{"formula": "monoclinic B1 H2 Na1 O12 S3", "sg": "C2, No. 5", "xc": "r²SCAN+rVV10", "formation energy from the elements [eV per atom]": -1.56}
{"formula": "tetragonal Ba1 Co2 O5 Y1", "sg": "P4/mmm, No. 123", "xc": "r²SCAN+U+rVV10", "atomic volume [Å³/atom]": 12.5, "lab value": "volume = 12.61 Å³/atom (diffraction)"}
{"formula": "orthorhombic F6 Pb2 Zn1", "sg": "Cmce, No. 64", "xc": "r²SCAN+rVV10", "formation energy from the elements [eV per atom]": -2.62}
{"formula": "CdPt3O6", "sg": "Cmmm", "xc": "HSE06", "calculated band-gap energy [eV]": 1.24}
{"formula": "monoclinic Br1 Li1 O2 Pb2", "sg": "Cm, No. 8", "xc": "a learned potential, which relaxed it where DFT didn't", "V (MLIP-relaxed) [Å³/atom]": 21.52, "ML-potential formation energy at its own relaxed geometry [eV per atom]": -1.292, "distance to the convex hull for the structure optimised solely with a machine-learnt potential [meV per atom]": 78}
{"formula": "hexagonal Be1 Si1 Ti1", "sg": "P6̄m2, No. 187", "xc": "r2SCAN", "total magnetic moment per atom [μB/atom]": 0.00}
{"formula": "monoclinic La2 Mn1 O6 V1", "sg": "P2₁/c, No. 14", "xc": "r2SCAN", "atomic volume [Å³/atom]": 12.3}
{"formula": "tetragonal Co1 Ga5 Tb1", "sg": "P4/mmm, No. 123", "xc": "PBE", "atomic volume [Å³/atom]": 17.5}
{"formula": "orthorhombic Mn1 P1 Zr1", "sg": "Pnma, No. 62", "case": "double counting: fixed, kelvin: 600", "xc": "PBEsol+DMFT at 600 K with a fixed double counting", "proportion of states on the magnetic ions at the poorer edge of the DMFT band gap, defined as 0 if the gap is absent or set by a broad band [%]": 0.0}
{"formula": "cubic Fe3 Mn1 Rh4", "sg": "Im3̄m, No. 229", "xc": "r2SCAN", "total magnetic moment per atom [μB/atom]": 2.28}
{"formula": "orthorhombic Fe1 Ni1 P1", "sg": "Pnma, No. 62", "xc": "r2SCAN", "total magnetic moment per atom [μB/atom]": 0.34}
{"formula": "orthorhombic CrSbS₃ (chromium antimony trisulfide)", "sg": "Pnma, No. 62", "case": "transition: Curie", "xc": "PBE linear response, Monte Carlo", "Curie temperature from linear response [K]": 69}
{"formula": "cubic AgBiSe₂ (silver bismuth selenide)", "sg": "Fd3̄m, No. 227", "xc": "r²SCAN+rVV10", "atomic volume [Å³/atom]": 24.4, "lab value": "AgBiSe2 (R-3m): volume = 24.77 Å³/atom (diffraction)"}
{"formula": "triclinic As3 Cl2 K1 O4", "sg": "P1, No. 1", "xc": "r²SCANh", "atomic volume [Å³/atom]": 23.2}
{"formula": "tetragonal Au2 Ca2 O5", "sg": "P4₂/m, No. 84", "xc": "PBE", "total magnetic moment per atom [μB/atom]": 0.00}
{"formula": "tetragonal Cs1 Li3 N12", "sg": "P4̄, No. 81", "xc": "r2SCAN", "atomic volume [Å³/atom]": 17.3}
{"formula": "cubic Ni2 Sn1 Zn1", "sg": "Fm3̄m, No. 225", "xc": "PBE", "total magnetic moment per atom [μB/atom]": 0.00}
{"formula": "trigonal CuAlCl₄ (cuprous aluminum tetrachloride)", "sg": "P3₁21, No. 152", "xc": "HSE06", "calculated lowest direct bandgap [eV]": 4.66, "lab value": "CuAlCl4 (P-42c): optical gap = 4.39 eV (powder, diffuse reflectance)"}
{"formula": "Ba5SrO2(CO4)2", "sg": "C2", "case": "gap: HSE06, wavelength: 589, thickness: 500", "xc": "r2SCAN", "calculated Kane energy EP of the lowest direct interband transition [eV]": 0.16}
{"formula": "hexagonal BaSnF₆ (barium hexafluorostannate)", "sg": "P6₃/mmc, No. 194", "xc": "PBE", "atomic volume [Å³/atom]": 24.1}
{"formula": "NbO-type molybdenum mononitride", "xc": "PBE", "formation energy from the elements [eV per atom]": -0.36, "lab value": "MoN (phase not stated): formation enthalpy = -70 kJ/mol"}
{"formula": "monoclinic Bi4 I1 Ir1 Te1", "sg": "C2/m, No. 12", "xc": "r²SCAN+D4", "total magnetic moment per atom [μB/atom]": 0.00}
{"formula": "monoclinic B1 Se3 Tl1", "sg": "Cc, No. 9", "xc": "DD-RSH-CAM with spin-orbit coupling", "calculated Eg^dir − Eg (DD-RSH-CAM) [eV]": 0.50}
{"formula": "cubic Bi1 Cs1 F6 Kr1", "sg": "F4̄3m, No. 216", "xc": "r2SCAN", "calculated band-gap energy [eV]": 3.95}
{"formula": "Cr3MoO8", "sg": "Cmmm", "xc": "r²SCAN+U", "remark": "the magnetic order is undecided", "total magnetic moment per atom [μB/atom]": 0.67}
{"formula": "orthorhombic Pt5 Sn1", "sg": "Cmmm, No. 65", "xc": "PBE", "ρ [g/cc]": 18.51, "ΔE vs. competing phases [meV per atom]": 39, "cohesive energy (E_coh) [eV per atom]": 5.35, "D(EF) [per eV per atom]": 1.25}
{"formula": "TiWB2", "sg": "Amm2", "xc": "r2SCAN", "atomic volume [Å³/atom]": 10.2}
{"formula": "monoclinic O4 Pb1 Ra2", "sg": "C2/m, No. 12", "xc": "r2SCAN", "first-step weight loss due to O₂ release [%]": 2.2}
{"formula": "scheelite-type BaWO4", "sg": "I41/a", "xc": "r2SCAN", "formation energy from the elements [eV per atom]": -2.88, "lab value": "formation enthalpy = -1703 kJ/mol (298 K)"}
{"formula": "cubic Ca1 Pb3 Se4", "sg": "Pm3̄m, No. 221", "case": "compare: mixture", "xc": "LDA against the same mixture", "E(compound) − E(competing-phase mixture) in DFT-LDA [meV per atom]": 12}
{"formula": "triclinic Li3 O5 Sr1 Ta1", "sg": "P1̄, No. 2", "xc": "r2SCAN", "total magnetic moment per atom [μB/atom]": 0.00}
{"formula": "orthorhombic F6 K1 Pd1 Rh1", "sg": "Pmmm, No. 47", "case": "transition: Néel", "xc": "r²SCAN fit to orders", "Curie–Weiss temperature ΘCW from exchange parameters fitted to magnetic orderings [K]": -671}